Computed values

Within r2SCAN+U, ilmenite-type CuVO3 in R-3 is found to have a total magnetic moment per atom of 0.00 μB/atom. Within r2SCAN+rVV10, Ba2SrPb2Sn4 in C2/m is found to have a formation energy per atom of -0.65 eV atom⁻¹. The (130) surface of TaMnFe2OsGe in Cmc21 was studied in r2SCAN+rVV10, where its E_vac − E_F equals 3.96 eV. Within HSE06, the strontium vanadium antimonide Sr3VSb3 in Cmce (remark: the magnetic order is undecided) is found to have a total magnetic moment per atom of 0.14 μB/atom. Within r2SCAN+U, the lithium beryllium titanium fluoride LiBeTiF7 in R3 is found to have a formation energy ΔE_cp relative to the most competing phases of 25 meV per atom. Within r²SCAN, zirconium(IV) oxide (ZrO2) in P4/nmm is found to have a total magnetic moment per atom of 0.00 μB/atom. In experiments on InSb (F-43m), the volume is 33.85 Å³/atom (diffraction). indium monoantimonide (InSb) in Pnnm was studied in r2SCAN+rVV10, where its mean atomic volume equals 35.0 Å3/atom. Within r2SCAN+rVV10, Sb5B24O2N22Br6F in P1 is found to have a mean atomic volume of 14.2 Å3/atom. The (11-21) surface of ZnGaAsPo in P63mc was studied in r²SCAN, where its γ_surf equals 0.44 J m-2. Within r²SCAN, antifluorite Be2Si is found to have a total magnetic moment per atom of 0.00 μB/atom. TaFeSn4 intermetallic in P4/nbm was studied in r²SCAN, where its total magnetic moment per atom equals 0.00 μB/atom. the magnesium platinum molybdenum oxide MgPtMoO6 in P-1 was studied in r2SCAN+rVV10, where its crystal density equals 7.10 g/cm³, its formation energy ΔE_cp relative to the most competing phases equals 18 meV per atom and its E_coh equals 5.34 eV atom⁻¹. Within r2SCAN+rVV10, the lithium vanadium telluride LiV3Te4 in P63/mmc is found to have a total magnetic moment per atom of 0.00 μB/atom. the barium ruthenium oxide BaRu2O7 in Ama2 was studied in r²SCAN, where its crystal density equals 5.67 g/cm³, its formation energy ΔE_cp relative to the most competing phases equals 189 meV per atom and its E_coh equals 4.77 eV atom⁻¹. AgSbSe in P21/c was studied in r2SCAN+rVV10, where its formation energy per atom equals -0.09 eV atom⁻¹. Within r²SCAN, ReSi2O6 in P-31m is found to have a crystal density of 7.02 g/cm³, a formation energy ΔE_cp relative to the most competing phases of 180 meV per atom and an E_coh of 6.15 eV atom⁻¹. Within r2SCAN+rVV10, the cobalt silver arsenide CoAgAs in P21/c is found to have a crystal density of 9.17 g/cm³, a formation energy ΔE_cp relative to the most competing phases of 55 meV per atom, an E_coh of 3.84 eV atom⁻¹ and a DOS at E_F of 0.33 per eV per atom. Within r²SCAN, the uranium nitride U3N5 in C2/c is found to have a formation energy per atom of -1.60 eV atom⁻¹. Within the RPA on formation and cohesion (on r2SCAN's orbitals), the aluminum zirconium oxide Al2ZrO5 in Cmcm (remark: from hcp Zr) is found to have a formation energy from exact exchange plus RPA correlation (EXX+RPA) of -3.40 eV atom⁻¹. Within r²SCAN, GeN in P63/mmc is found to have a crystal density of 5.31 g/cm³, a formation energy ΔE_cp relative to the most competing phases of 214 meV per atom and an E_coh of 4.26 eV atom⁻¹. Within HSE06, Mn3MoO6 in R3 is found to have a calculated E_g of 1.93 eV. Within r²SCAN, full-Heusler Ba2AuSb is found to have a clamped-ion permittivity ε_∞ computed with the r2SCAN functional of 15.32. Within r2SCAN+rVV10, GdCu3O3 in P2/c is found to have a calculated E_g of 1.01 eV. Within r²SCAN, Ti9PbSi2C6 in R3m is found to have a total magnetic moment per atom of 0.00 μB/atom.